DFT results

| formula | space group | system | method | remark | result | lab value |
|---|---|---|---|---|---|---|
| Cu₂ZnSnS₄ | I4̄, tetragonal | - | PBEsol | - | lattice constant a 5.382 Å; lattice constant c 10.77 Å; density 4.678 g/cm³; mean distance to the nearest neighbour 2.306 Å; shortest distance from S to its first shell of neighbours 2.280 Å; longest distance from S to its first shell of neighbours 2.442 Å | a = 5.455, c = 10.85 Å, density 4.6 g/cm³ (kesterite, X-ray density from cell and atomic weights, approximate) |
| ZrVN₂ | Pmm2, orthorhombic | - | PBEsol | - | net moment 0.05 μB per atom | - |
| Ga₃Al₃As₂PSb₃ | P31m, trigonal | P31m-ordered, unlike-pair fraction 67% | SCAN | - | calculated band gap 0.46 eV | - |
| Na₄PNCl₂ | P3m1, trigonal | - | PBE | - | density of states within about 0.2 eV of the Fermi level 0.173 states/eV per atom | - |
| Ga4P2AsSb | Cm | - | GFN1-xTB (tight binding) | - | shear modulus (Hill average) 31.63 GPa; Young's modulus (Hill average) 81.17 GPa; Poisson's ratio (Hill average) 0.283; Vickers hardness (empirical estimate) 4.776 GPa; longitudinal speed of sound in a polycrystal 4.769 km/s; transverse speed of sound in a polycrystal 2.624 km/s | - |
| MgZn₄O₅ | R3̄m, rhombohedral | [0001], [112̄0] shear strain component = +1.12% | PBE+D3(BJ) | - | hole mass (harmonic mean over directions) 1.103 m_e | - |
| rock-salt LiCl | Fm-3m | - | SCAN | - | volume 16.3 Å³ per atom | volume 17.00 Å³/atom (diffraction) |
| InGaSeTe₂ | - | nanosheet, keeping the InSbSeTe₂ lattice | PBE | - | electron affinity 4.32 eV | - |
| TaSbO₅ | Cmmm, orthorhombic | - | PBEsol | - | bulk modulus 137 GPa | - |
| Ba₂ZrTiO₆ | P4/mmm, tetragonal | (001) plane strained biaxially by +2.4%, remaining dimensions unchanged | HSE06 | doubtful: it includes the strain energy of another functional's geometry | energy relative to the unstrained cell 13.41 meV/atom | - |
| Co3Pd | Imm2 | - | MEAM (force field) | - | bulk modulus 275 GPa | - |
| GaB₅N₅P | P3m1, trigonal | - | PET-OMat-S (machine-learned potential) | - | volume 7.7 Å³ per atom | - |
| InGaAlN₃ | P3m1, trigonal | - | LDA | doubtful | hole mass (harmonic mean over directions) 0.417 m_e | - |
| In₂AlGaO₆ | R3, rhombohedral | +2% (0001) biaxial strain | PBEsol | - | calculated band gap 1.86 eV | - |
| LuScO3 | P3m1 | - | mBJ | - | mean electron mass 1.21 electron masses | - |
| TiNbSi4 | Amm2 | -4.5% biaxial strain in the (001) plane | MACE-MPA-0 (machine-learned potential) | - | volume 13.9 Å³ per atom | - |
| InGa2AlSb4 | R3m | -3% biaxial strain in the (0001) plane | PBEsol | - | volume 28.9 Å³ per atom | - |
| rutile HfO₂ | - | - | PBEsol | - | calculated smallest direct gap 3.707 eV | HfO2 (phase not stated): smallest direct gap 5.9 eV |
| NaLaZr₂O₆ | Pmma, orthorhombic | Pmma-ordered, unlike-pair fraction 33% | MACE-MPA-0 (machine-learned potential) | - | volume 13.9 Å³ per atom | - |
| TaW2MoS8 | Pmm2 | - | LDA | - | density of states within about 0.4 eV of the Fermi level 0.272 states/eV per atom | - |
| Sb2S3 | - | sheet, -0.8% uniaxial strain along a shortest lattice vector | SCAN | - | electron affinity 5.15 eV | - |
| Al₂PSb | P3m1, trigonal | - | PBE | - | lowest optical phonon at the zone centre (negative if imaginary) 69.27 cm⁻¹ | - |
| KTlI₂ | P3̄m1, trigonal | - | r2SCAN | - | calculated band gap 3.34 eV | - |
| Co2PtNi | Pmmm | - | PET-OMat-S (machine-learned potential) | without LO-TO splitting | top optical phonon 238 cm⁻¹ | - |
| Sr₂MgIrO₆ | Fm3̄m, cubic | - | PBEsol | not the ground state | net moment 0.14 μB per atom | - |
| K₂VS₂O₇ | P2₁2₁2, orthorhombic | - | r2SCAN | - | largest spin moment on one atom 2.650 μB | - |
| M'-type YTaO₄ | - | Pc starting geometry | PBE | doubtful: it includes the strain energy of another functional's geometry | energy of formation -3.34 eV per atom | formation enthalpy -2067 kJ/mol (M' monoclinic, powder, 298 K, oxide melt solution calorimetry with literature oxide enthalpies) |
| HgZnS₂ | P3m1, trigonal | -0.8% (0001) biaxial strain | PET-OMAD-S+D3(BJ) (machine-learned potential) | - | energy relative to the unstrained cell 0.909 meV/atom; mean in-plane stress, positive in tension -0.853 GPa | - |
| In₄AlP₅ | R3m, rhombohedral | - | GFN1-xTB (tight binding) | - | elastic constant C44 23.78 GPa | - |
| MoWTe4 | C2/m | +2.4% uniaxial strain along [010] | rev-vdW-DF2 | - | volume 25.8 Å³ per atom | - |
| L11 PtAg | R3̄m, rhombohedral | - | r2SCAN | - | density of states within about 0.2 eV of the Fermi level 0.372 states/eV per atom; mean Fermi velocity 9.039 10⁵ m/s | - |
| Mo₄SSe₇ | Pm, monoclinic | -1.5% (001) biaxial strain | GFN1-xTB (tight binding) | doubtful: it relaxed to a cell whose proportions differ from the given one's by over 8% | calculated band gap 1.10 eV | - |